DFT results

## triclinic Fe4Mn3O24V6 [No. 2]
r²SCAN+U results
volume: 12.7 Å³/atom

## cubic PbPtSe [No. 198]
vdW-DF3-opt2 results
volume: 22.3 Å³/atom

## orthorhombic CuRb2TaTe4 [No. 70]
r²SCAN+rVV10 results
volume: 36.1 Å³/atom

## trigonal Bi3Se2Te [No. 164]
HSE06+D3 results
volume: 29.5 Å³/atom

## monoclinic ordered Ta0.5Nb0.5ON [No. 4]
DFT-r2SCAN results
volume: 10.7 Å³/atom

## monoclinic FeSi2V [No. 4]
DFT-r2SCAN results
volume: 12.2 Å³/atom

## ZnFe(CO3)2 [R-3]
r²SCAN+U results
volume: 9.6 Å³/atom

## monoclinic As4CoPd [No. 10]
DFT-r2SCAN results
volume: 17.1 Å³/atom

## Co2Ga3 [P-3m1]
DFT (LDA) results
volume: 12.8 Å³/atom

## hexagonal NaSb3Zn4 [No. 194]
r²SCAN+rVV10 results
volume: 24.3 Å³/atom
experimental value: volume = 24.94 Å³/atom (295 K, diffraction)

## tetragonal Co2Ga3Mn [No. 123]
DFT-r2SCAN results
volume: 12.4 Å³/atom

## MgHg2O3 [Cmc21]
r²SCANh results
volume: 15.3 Å³/atom

## cubic MgMo2O4 [No. 227]
r²SCANh results
volume: 11.7 Å³/atom

## monoclinic AsN9 [No. 14]
DFT-r2SCAN results
volume: 14.8 Å³/atom

## monoclinic Be2Sc3Si4 [No. 12]
DFT-r2SCAN results
volume: 15.5 Å³/atom

## orthorhombic AlCoFe2 [No. 71]
DFT-r2SCAN results
volume: 11.9 Å³/atom